DFT results

r2SCAN+D3(BJ) gives triclinic C₃₄H₄₂N₆NiS₄ (P1̄) a lattice constant b of 8.159 Å, a lattice constant c of 15.86 Å, a density of 1.371 g/cm³, a mean distance to the nearest neighbour of 1.165 Å, a shortest distance from Ni to its first shell of neighbours of 2.141 Å and a longest distance from Ni to its first shell of neighbours of 2.158 Å.

HSE06+D3 predicts that monoclinic C₂H₇NS (Cc) (pressurized to 4.5 GPa) (remark: doubtful: two programs disagree under rVV10) has a lattice constant b of 7.837 Å and a lattice constant c of 8.843 Å. As measured, C2H7NS (Cc) has a = 5.187, b = 9.311, c = 8.847 Å (193 K, X-ray diffraction, on the paper's own axes).

r2SCAN gives monoclinic ordered Rb₀.₂₅Na₀.₇₅GaH (Pm) a lattice constant b of 4.520 Å, a β of the conventional cell of 109.4 ° and a mean distance from the Na site to its first shell of neighbours of 2.896 Å.

r2SCAN predicts that RhNiPt2Al4 (Imm2) (-0.8% uniaxial strain along [010]) has a lattice constant b of 5.916 Å, a density of 10.16 g/cm³, a mean distance to the nearest neighbour of 2.567 Å, a shortest distance from Al to its first shell of neighbours of 2.533 Å, a longest distance from Al to its first shell of neighbours of 3.149 Å and a mean transverse strain of 0.375 %.

r2SCAN+D3(BJ) gives monoclinic C₂H₄N₄ (P2₁/c) a lattice constant b of 12.14 Å, a lattice constant c of 9.141 Å, a density of 1.375 g/cm³, a mean distance to the nearest neighbour of 1.112 Å, a β of the conventional cell of 90.80 ° and a shortest distance from H to its first shell of neighbours of 1.027 Å. In the lab, it shows a = 3.787, b = 12.409, c = 9.118 Å (single crystal, 200 K, single-crystal X-ray diffraction, on the paper's own axes).

r2SCAN+D3(BJ) gives monoclinic C₄H₁₀F₄GeS₂ (P2₁/c) a lattice constant b of 11.16 Å, a lattice constant c of 11.84 Å, a density of 2.163 g/cm³, a mean distance to the nearest neighbour of 1.320 Å, a β of the conventional cell of 116.3 ° and a shortest distance from C to its first shell of neighbours of 1.083 Å. As measured, it has a = 7.115, b = 11.182 Å (single crystal, 120 K, single-crystal X-ray diffraction, on the paper's own axes).

r2SCAN predicts that orthorhombic PtAgCuAl (Pmmm) (+1.6% equibiaxial strain in (001)) has a lattice constant b of 3.961 Å, a lattice constant c of 4.080 Å, a density of 11.20 g/cm³, a mean distance to the nearest neighbour of 2.680 Å, a shortest distance from Ag to its first shell of neighbours of 2.680 Å and a longest distance from Ag to its first shell of neighbours of 2.843 Å.

PBEsol gives monoclinic ordered Ba₂AuAs₀.₅P₀.₅ (P2/m) a lattice constant b of 4.694 Å, a lattice constant c of 8.133 Å, a density of 6.175 g/cm³, a mean distance to the nearest neighbour of 3.224 Å and a β of the conventional cell of 110.2 °.

r2SCAN+D3(BJ) gives triclinic C₇H₁₀N₂O₂ (P1̄) (pressurized to 6 GPa) a lattice constant b of 5.704 Å, a lattice constant c of 9.843 Å, a density of 1.829 g/cm³, a mean distance to the nearest neighbour of 1.118 Å, a shortest distance from C to its first shell of neighbours of 1.074 Å and a longest distance from C to its first shell of neighbours of 1.524 Å.

r2SCAN+D3(BJ) predicts that triclinic C₁₀H₁₈Br₂N₄S₂Sn (P1̄) (under uniaxial strain of -2.4% in the [010] direction) has a lattice constant b of 7.080 Å and a mean distance to the nearest neighbour of 1.218 Å. Experiment gives C10H18Br2N4S2Sn (P-1) a = 8.641, b = 7.236, c = 7.337 Å (293 K, X-ray diffraction, on the paper's own axes).

HSE06 predicts that orthorhombic Cs₂GeF₂Br₂Cl₂ (Fmmm) has a lattice constant b of 10.45 Å, a lattice constant c of 10.71 Å, a density of 3.549 g/cm³ and a mean distance to the nearest neighbour of 2.476 Å.

r2SCAN+D3(BJ) gives coronene (C₂₄H₁₂) (pressurized to 1 GPa) (remark: doubtful: two programs disagree under rVV10) a lattice constant b of 4.541 Å and a change in volume of -6.166 %. When C24H12 (P21/c) is measured, a = 10.085, b = 4.691 Å (single crystal, 295 K, single-crystal X-ray diffraction, on the paper's own axes).

r2SCAN+D3(BJ) predicts that monoclinic C₆H₈N₂O₂ (P2₁/c) has a lattice constant b of 8.885 Å, a lattice constant c of 8.806 Å, a density of 1.531 g/cm³, a mean distance to the nearest neighbour of 1.163 Å, a β of the conventional cell of 101.8 ° and a shortest distance from C to its first shell of neighbours of 1.082 Å. As measured, it has a = 3.997, b = 8.918, c = 8.925 Å (single crystal, 173 K, single-crystal X-ray diffraction, on the paper's own axes).

r2SCAN+rVV10 gives monoclinic C₆H₁₈Cl₂N₂Pd (C2/m) (remark: doubtful) a lattice constant b of 8.173 Å. When it is measured, a = 8.929, b = 8.437, c = 7.542 Å (single crystal, 293 K, single-crystal X-ray diffraction, on the paper's own axes).

r2SCAN+D3(BJ) predicts that triclinic C₂H₉N₅O₇ (P1̄) has a lattice constant b of 9.040 Å, a lattice constant c of 12.55 Å, a density of 1.885 g/cm³ and a mean distance to the nearest neighbour of 1.135 Å. In experiments on it, a = 3.713, b = 9.097, c = 12.626 Å (single crystal, 173 K, single-crystal X-ray diffraction, on the paper's own axes).

r2SCAN+D3(BJ) gives C12H6Se6 (C2/c) (at 4 GPa) (remark: doubtful: two programs disagree under rVV10) a lattice constant b of 9.388 Å, a lattice constant c of 5.776 Å and a change in volume of -18.07 %. In the lab, C12H6Se6 (C2/c) shows a = 24.64, b = 11.077, c = 5.64 Å (single crystal, 295.02 K, single-crystal X-ray diffraction, on the paper's own axes).